Simulation summary

With PBE, we obtain for the (100) surface of GeSiO4 in Cmmm (6.1 Å film) a calculated band gap of 3.09 eV.

With LDA, we obtain for the (10-10) surface plane of rhombohedral FeNi in R-3m (d<sub>slab</sub> = 5.8 Å) a net moment of 1.74 μB/atom.

With PBEsol, we obtain for tetragonal Au<sub>2</sub>CuSn in P4mm a density of states within about 0.4 eV of the Fermi level of 0.283 states/eV per atom.

With PBEsol, we obtain for D022 tantalum trialuminide a lattice constant a of 3.831 Å and a lattice constant c of 8.503 Å. Experimentally, TaAl3 (I4/mmm) has a = 3.84 Å (tI8).

With PBE, we obtain for inverse perovskite CInTi<sub>3</sub> a density of states within about 0.4 eV of the Fermi level of 0.713 states/eV per atom.

With MACE-MPA-0 (machine-learned potential), we obtain for a neutral Ga-site vacancy (V<sub>Ga</sub>) (site 6 of 6) in trigonal AsGa<sub>6</sub>P<sub>5</sub> in P3m1 (36-atom cell, chemical potentials of the pure elements) a defect formation energy of 2.37 eV.

With PBEsol, we obtain for Hf substituting for Ti in Mg2TiGeO6 in R3 (1 in 4) a calculated widest gap near the Fermi level of 3.335 eV and a calculated gap between filled and empty levels of 3.335 eV.

Calculations on neutral Ge on the Si site (Ge<sub>Si</sub>) (site 1 of 5) in triclinic GeSi in P1 (Si-rich limit, 30-atom supercell) with SevenNet-l3i5 (machine-learned potential) yield a defect formation energy of -0.05 eV.

With PBE, we obtain for Pt-site Fe (Fe<sub>Pt</sub>) in trigonal Al<sub>3</sub>CuPt in P3m1 (+2% biaxial strain in the (0001) plane, 1/9 doping) (remark: doubtful) a substitution energy of 1.24 eV.

With PBEsol, we obtain for N substituting for O (site 1 of 3) in GeSi3O8 in C2/m (6.25% N) a lattice constant a of 8.515 Å, a lattice constant b of 5.487 Å, a lattice constant c of 4.269 Å, a mean distance from the doped site to its 3 nearest neighbours of 1.826 Å and a change in volume per atom of 0.875 %.

Calculations on the (100) surface of MnVO4 in Pmn21 (8.6 Å film) with PBE yield a mean distance to the nearest neighbour of 1.762 Å, a distance between the film's outermost nuclei of 9.515 Å and a shortest distance between two atoms of 1.595 Å.

Calculations on neutral Cd on the Te site (Cd<sub>Te</sub>) (next to 3 Cd and 3 Sn) in rhombohedral CdSnTe<sub>3</sub> in R3m (periodic cell with 35 atoms) with PBE yield a density of states within about 0.4 eV of the Fermi level of 0.578 states/eV per atom.

Calculations on the (11-20) surface plane of trigonal CdSe<sub>2</sub>Zn in P3m1 (d<sub>slab</sub> = 4.2 Å) with PBE yield a calculated smallest direct gap of 2.341 eV. In experiments on bulk CdSe2Zn (alloy, F-43m), the band gap is 2.1 eV (experimental value quoted from Adachi's 2009 compilation).

With PBE, we obtain for B2 MnZn in Pm-3m a lattice constant a of 3.018 Å. Experimentally, MnZn (Pm-3m) has a = 3.07 Å (diffraction).

With r²SCAN, we obtain for trigonal K<sub>3</sub>NaO<sub>6</sub>Te<sub>2</sub> in P-3 a density of 3.719 g/cm³, a mean distance to the nearest neighbour of 2.145 Å, a lattice constant a of 6.116 Å, a lattice constant c of 6.775 Å, a mean distance from K to its 6 nearest neighbours of 2.813 Å and a mean distance from Na to its 6 nearest neighbours of 2.588 Å.

Calculations on the (11-20) surface plane of hexagonal ScY in P-6m2 (d<sub>slab</sub> = 10.3 Å) with LDA (remark: doubtful: it includes the strain energy of another functional's geometry) yield a surface energy of 1.27 J/m2.

With PBE, we obtain for a neutral Cd-site vacancy (V<sub>Cd</sub>) (next to 2 S and 2 Se) in triclinic Cd<sub>3</sub>S<sub>2</sub>Se<sub>2</sub>Zn in P1 (periodic cell with 32 atoms) (remark: doubtful: the moment doesn't fit the electron count, so bands are partly filled on this k-mesh) a net spin moment of the cell of 0.939 μB and a largest spin moment on one atom of 0.144 μB.

With PBEsol, we obtain for Ti2HfCN2 in Immm a density of states within about 0.4 eV of the Fermi level of 0.326 states/eV per atom.

Calculations on a neutral Se-site vacancy (V<sub>Se</sub>) in trigonal CdHgSeTe in P3m1 (periodic cell with 36 atoms) with LDA yield a mean outward shift of the defect site's first shell of neighbours of -0.309 Å and a largest shift of a host atom of 0.848 Å.

With PBEsol, we obtain for monoclinic GeNiPtSi in P2<sub>1</sub>/m a shortest distance between two atoms of 2.261 Å.

With PBE, we obtain for a neutral interstitial Li atom (Li<sub>i</sub>) in cubic CdMg<sub>3</sub>S<sub>4</sub> in Pm-3m (periodic cell with 32 atoms) a largest shift of a host atom of 0.301 Å.

Calculations on the (100) surface plane of orthorhombic GeSi<sub>5</sub> in Imm2 (3.9 Å thick hydrogen-passivated film) with LDA yield an electron affinity of 3.23 eV.

With PBE, we obtain for the (001) surface plane of maslovite (BiPtTe) (d<sub>slab</sub> = 10.1 Å) a surface energy of 0.38 J/m2.

Calculations on tetragonal NbO<sub>6</sub>Rb<sub>2</sub>Ta in I4mm with PBE yield an energy of mixing from RbNbO3 and RbTaO3 in the P4mm structure of 0.240 meV/atom.

Calculations on the (100) surface plane of anhydrite (calcium sulfate) (d<sub>slab</sub> = 10.5 Å) with PBE0@PBE yield a calculated smallest direct gap of 8.355 eV.

Calculations on Ti2PtNiSi4 in Pm with r²SCAN yield a density of states within about 0.4 eV of the Fermi level of 0.389 states/eV per atom.

With SCAN, we obtain for the (111) surface of CaCl2 in Fm-3m (3.8 Å film) an ionization energy of 7.70 eV.

Calculations on a sheet of monoclinic Bi<sub>2</sub>S<sub>3</sub>Sb<sub>2</sub>Te<sub>3</sub> in C2/m (2L) with revTPSS yield a mean electron mass of 0.12 m_e.

Calculations on La2NbCrGe6 in P-3m1 with SevenNet-0 (machine-learned potential) yield an energy of formation of -0.59 eV/atom.

With rev-vdW-DF2, we obtain for the (010) surface plane of beta-NaFeO2-type magnesium silicon nitride (d<sub>slab</sub> = 16.2 Å) an electron affinity of 2.74 eV.

With revPBE+D3(BJ), we obtain for the (111) surface plane of cubic Bi<sub>3</sub>Sr in Pm-3m (d<sub>slab</sub> = 14.4 Å) a work function of 3.49 eV.

Calculations on the (11-20) surface plane of rhombohedral aluminum hydride in R-3c (d<sub>slab</sub> = 9.0 Å) with PBE0@PBE yield a calculated band gap of 3.73 eV. In experiments on bulk AlH3 (R-3c), the optical gap is 3.72 eV (powder, UV-vis diffuse reflectance absorption edge).